barium niobium tin oxide Ba₂NbSnO₆ [P4/mmm, #123]
functional: DFT (PBE)
mean density of states in a window of roughly ±0.2 eV centred on EF: 0.071 states/eV per atom

Ti₂TaAl₃ intermetallic [Pmmm, #47]
functional: DFT (PBE)
mean density of states in a window of roughly ±0.2 eV centred on EF: 0.634 states/eV per atom

SiGa [F-43m, #216]
functional: LDA+SOC
mean density of states in a window of roughly ±0.2 eV centred on EF: 0.562 states/eV per atom
⟨vF⟩: 7.825 10⁵ m/s

Pt₃CoGeSi₃ [Pm, #6], -1.5% [100] uniaxial strain
functional: DFT (PBE)
mean density of states in a window of roughly ±0.2 eV centred on EF: 0.309 states/eV per atom
strain energy: 1.977 meV/atom
uniaxial normal stress (compression negative): -2.918 GPa

B2 FeCo [Pm-3m, #221], +3% [111] uniaxial strain
functional: DFT (r2SCAN)
mean density of states in a window of roughly ±0.2 eV centred on EF: 0.371 states/eV per atom
⟨vF⟩: 6.063 10⁵ m/s
spin polarization near the Fermi level: -31.33 %
largest single-site spin moment (m_max): 3.011 Bohr magnetons
expt.: unstrained FeCo (ordered CsCl type, Pm-3m): ordered moment 3.05 μB (for Fe, approximate)

AgInAu₂Sn intermetallic [P3m1, #156], (10-10) biaxial strain, ε = -1.2%
functional: DFT (PBE)
mean density of states in a window of roughly ±0.2 eV centred on EF: 0.346 states/eV per atom
average in-plane stress (σxx + σyy)/2 (tensile > 0): -0.031 GPa

ruthenium nickel silicide RuNiSi₄ [R-3m, #166], under 3 GPa pressure
functional: RPBE
mean density of states in a window of roughly ±0.2 eV centred on EF: 0.343 states/eV per atom

CaRu2SnO6 [R32]
functional: DFT (PBE)
mean density of states in a window of roughly ±0.2 eV centred on EF: 0.609 states/eV per atom
spin polarization near the Fermi level: -38.15 %
largest single-site spin moment (m_max): 0.909 Bohr magnetons

Al₂InN₂As [Imm2, #44]
functional: DFT (PBE)
mean density of states in a window of roughly ±0.2 eV centred on EF: 0.146 states/eV per atom

Bi₂Sc₂As₃I₃ [C2/m, #12]
functional: PBE+D3(BJ)
mean density of states in a window of roughly ±0.2 eV centred on EF: 0.167 states/eV per atom

NbPI [P3m1, #156]
functional: MS2
mean density of states in a window of roughly ±0.2 eV centred on EF: 0.944 states/eV per atom
⟨vF⟩: 3.088 10⁵ m/s

AsGaSe2Te [R3m]
functional: DFT (LDA)
mean density of states in a window of roughly ±0.2 eV centred on EF: 0.173 states/eV per atom

Al₂In₂AsSb₃ [Imm2, #44], under 2 GPa pressure
functional: DFT (PBEsol)
mean density of states in a window of roughly ±0.2 eV centred on EF: 0.476 states/eV per atom

Th₂CoAu₃ intermetallic [P-6m2, #187]
functional: DFT (r2SCAN)
mean density of states in a window of roughly ±0.2 eV centred on EF: 0.844 states/eV per atom
spin polarization near the Fermi level: -25.77 %
largest single-site spin moment (m_max): 1.820 Bohr magnetons

sodium lanthanum tantalum oxide NaLaTa₂O₆ [P4/mmm, #123], (110) biaxial strain, ε = -2%
functional: DFT (PBEsol)
mean density of states in a window of roughly ±0.2 eV centred on EF: 0.250 states/eV per atom
strain energy: 11.34 meV/atom
average in-plane stress (σxx + σyy)/2 (tensile > 0): -7.088 GPa

Hg3CdS2Te2 [P4/mmm]
functional: DFT (LDA)
mean density of states in a window of roughly ±0.2 eV centred on EF: 0.421 states/eV per atom

PbSi₂C₂Sn [Imm2, #44]
functional: DFT (PBE)
mean density of states in a window of roughly ±0.2 eV centred on EF: 0.270 states/eV per atom

CuPt [Pm-3m]
functional: DFT (PBEsol)
mean density of states in a window of roughly ±0.2 eV centred on EF: 1.074 states/eV per atom
⟨vF⟩: 3.039 10⁵ m/s

LaInGa intermetallic [P-6m2, #187], (10-10) biaxial strain, ε = +1.5%
functional: PBE+D3(BJ)
mean density of states in a window of roughly ±0.2 eV centred on EF: 0.510 states/eV per atom
⟨vF⟩: 5.457 10⁵ m/s

AgLiCuS2 [I-4m2]
functional: DFT (PBEsol)
mean density of states in a window of roughly ±0.2 eV centred on EF: 0.551 states/eV per atom

Sn₅GeSi₂ [Cm, #8]
functional: DFT (PBE)
mean density of states in a window of roughly ±0.2 eV centred on EF: 0.048 states/eV per atom

Ga₃N₂As [I-4m2, #119], (100) biaxial strain, ε = -1.5%
functional: DFT (PBE)
mean density of states in a window of roughly ±0.2 eV centred on EF: 0.082 states/eV per atom
strain energy: 4.696 meV/atom
average in-plane stress (σxx + σyy)/2 (tensile > 0): -3.246 GPa

IrCo₅ intermetallic [Amm2, #38], under 6 GPa pressure
functional: DFT (PBE)
remark: doubtful
mean density of states in a window of roughly ±0.2 eV centred on EF: 1.099 states/eV per atom

GeFe2O4 [I-42m]
functional: DFT (PBEsol)
remark: not the ground state
mean density of states in a window of roughly ±0.2 eV centred on EF: 0.697 states/eV per atom
spin polarization near the Fermi level: -99.44 %
largest single-site spin moment (m_max): 3.574 Bohr magnetons
expt.: GeFe2O4 (Fd-3m): ordered moment 3 μB (for Fe, give or take 0.1, in a non-coplanar order with six propagation vectors, by neutron diffraction, on a single crystal)